First-principles data

Calculations on InYO3 (Ibca, orthorhombic) with HSE06 hybrid DFT yield a calculated minimum direct band gap of 3.65 eV, a calculated band gap with SOC of 3.65 eV, a crystal density of 5.99 g/cm³ and an energy relative to competing phases of 38 meV atom⁻¹. In experiments on InYO3 (P63cm), the band gap is 3.8 eV (powder, diffuse reflectance edge).

With r2SCAN meta-GGA, we obtain for InIr7 (Fm-3m, cubic) a cell volume per atom of 14.8 Å3/atom.

With r2SCAN meta-GGA, we obtain for TiHfN (Imma, orthorhombic) a net magnetization of 0.00 μ_B/atom.

Calculations on the (10-1) surface of NbPd2Te3 (P21/m) with r2SCAN meta-GGA (remark: on (10−1), next to Te) yield a kinetic barrier to dissociation of surface-bound H2S with the r2SCAN meta-GGA of 1.77 eV, a H2S dissociation barrier starting from the gas-phase molecule at the r2SCAN level of 1.68 eV, a r2SCAN energy of H2S fragments coadsorbed on neighboring sites of 1.57 eV and a H2S dissociation TS energy (r2SCAN) of 1.678 eV.

Calculations on Sn32LiTe32 (P-43m, cubic) (spin-restricted) with r2SCAN+rVV10 yield a cell volume per atom of 31.5 Å3/atom.

Calculations on Ca2ZnP2 (Cmc21) with a fit to the RPA's screening (on r2SCAN's bands) yield a range-separation parameter of 1.24 Å⁻¹.

Calculations on Ga2PdY(041) surface (Cmcm, orthorhombic) with r2SCAN+rVV10 yield an E_surf of 1.58 J/m2.

Calculations on Ag3Sc5 (P4/mmm, tetragonal) with r2SCAN meta-GGA (remark: the magnetic order is undecided) yield a net magnetization of 0.00 μ_B/atom.

With r2SCAN meta-GGA, we obtain for Ga4Ti2Lu (I4/mmm, tetragonal) a bulk modulus of 106 GPa.

Calculations on Pd5CaGe2 (Immm, orthorhombic) with r2SCAN meta-GGA yield a cell volume per atom of 17.3 Å3/atom.

Calculations on V2Ca3O8 (C2/c, monoclinic) with r2SCAN meta-GGA yield a rigidity modulus of 43 GPa and a Young's modulus E of 112 GPa.

With HSE06 hybrid DFT, we obtain for AlAgTeSe (I2_12_12_1, orthorhombic) a calculated band gap of 2.07 eV.